Simulation summary

mBJ predicts that Hf2ZrSnO8 (space group Pmmm) has a calculated maximum gap around the Fermi energy of 3.941 eV and a calculated occupied-unoccupied gap of 3.941 eV.
PBE predicts that neutral S<sub>Se</sub> in a sheet of GaTlSSe (cell size N<sub>atoms</sub> = 36) has a calculated maximum gap around the Fermi energy of 0.481 eV and a calculated occupied-unoccupied gap of 0.481 eV.
rev-vdW-DF2 gives ZrHfO<sub>4</sub> (space group I4<sub>1</sub>/a) a calculated maximum gap around the Fermi energy of 4.309 eV and a calculated occupied-unoccupied gap of 4.309 eV.
HSE06 gives neutral V<sub>Sn</sub> in SnTiS<sub>4</sub> (space group I-4) (cell size N<sub>atoms</sub> = 30) a calculated maximum gap around the Fermi energy of 1.619 eV and a calculated occupied-unoccupied gap of 1.619 eV.
HSE06 predicts that Te substituting for S (next to 3 Pt) in SnPtS2Se2 (space group P3m1) (1 in 8) has a calculated maximum gap around the Fermi energy of 0.214 eV and a calculated occupied-unoccupied gap of 0.214 eV.
GLLB-SC predicts that SnSi2Ge3 (space group I-4m2) has a calculated maximum gap around the Fermi energy of 0.508 eV and a calculated occupied-unoccupied gap of 0.508 eV.
PBEsol predicts that Ta substituting for W (site 1 of 2) in SrCaW2O8 (space group I-4) (1 in 4) has a calculated maximum gap around the Fermi energy of 3.861 eV and a calculated occupied-unoccupied gap of 0.000 eV.
r²SCAN gives Zn<sub>Ga</sub> (site 2 of 3) in InGa<sub>5</sub>N<sub>6</sub> (space group R3) (20% Zn substitution) a calculated maximum gap around the Fermi energy of 1.529 eV and a calculated occupied-unoccupied gap of 0.000 eV.
WC predicts that neutral V<sub>F</sub> (6-fold site) in MnK<sub>2</sub>F<sub>4</sub> (space group I4/mmm) (cell size N<sub>atoms</sub> = 28) has a calculated maximum gap around the Fermi energy of 0.734 eV and a calculated occupied-unoccupied gap of 0.436 eV.
Experiment gives Mo0.25W0.75S2 (alloy, P63/mmc) an optical gap of 1.9 eV (1 layer, reflectance contrast at room temperature). HSE06@PBE predicts that a neutral Mo-on-W antisite (site 2 of 2) in W3MoS8 (space group P-6m2) (36-atom cell) has a calculated maximum gap around the Fermi energy of 1.406 eV and a calculated occupied-unoccupied gap of 1.406 eV.
HSE06@PBE predicts that neutral V<sub>O</sub> (site 6 of 6) in Zn<sub>3</sub>CdMg<sub>2</sub>O<sub>6</sub> (space group Cm) (cell size N<sub>atoms</sub> = 24) has a calculated maximum gap around the Fermi energy of 1.429 eV and a calculated occupied-unoccupied gap of 1.429 eV.
As measured, SnCdO3 (perovskite) has a band gap of 3.0 eV. PBE0 predicts that SnCdO<sub>3</sub> (space group R32) has a calculated maximum gap around the Fermi energy of 2.867 eV and a calculated occupied-unoccupied gap of 2.867 eV.
HSEsol predicts that As<sub>S</sub> (site 5 of 5) in Zn<sub>6</sub>S<sub>5</sub>Se (space group P3m1) (site fraction 1/20) (remark: doubtful: a missing or small moment may come from starting with too little spin, or none) has a calculated maximum gap around the Fermi energy of 2.377 eV, a total spin magnetic moment of the cell of 0.000 μB and a highest spin magnetic moment among all atomic sites of 0.000 μB.
Experimentally, MoSSe (Janus 1H monolayer, P3m1) has an optical gap of 1.75 eV (monolayer, 77 K, photoluminescence). PBEsol0 predicts that MoSSe (space group P-6m2) has a calculated maximum gap around the Fermi energy of 1.914 eV and a calculated occupied-unoccupied gap of 1.914 eV.
PBE0@PBE predicts that PtSnS<sub>4</sub> (space group P2/m) has a calculated maximum gap around the Fermi energy of 1.974 eV and a calculated occupied-unoccupied gap of 1.974 eV.
Experiment gives undoped HfSrO3 (cubic perovskite, Pm-3m) a band gap of 6.1 eV. r²SCAN predicts that hafnium-site vanadium in cubic HfSrO<sub>3</sub> (site fraction 1/8) (remark: doubtful: the cell's symmetry or starting geometry may have kept it from a lower structure) has a calculated maximum gap around the Fermi energy of 1.865 eV and a calculated occupied-unoccupied gap of 0.000 eV.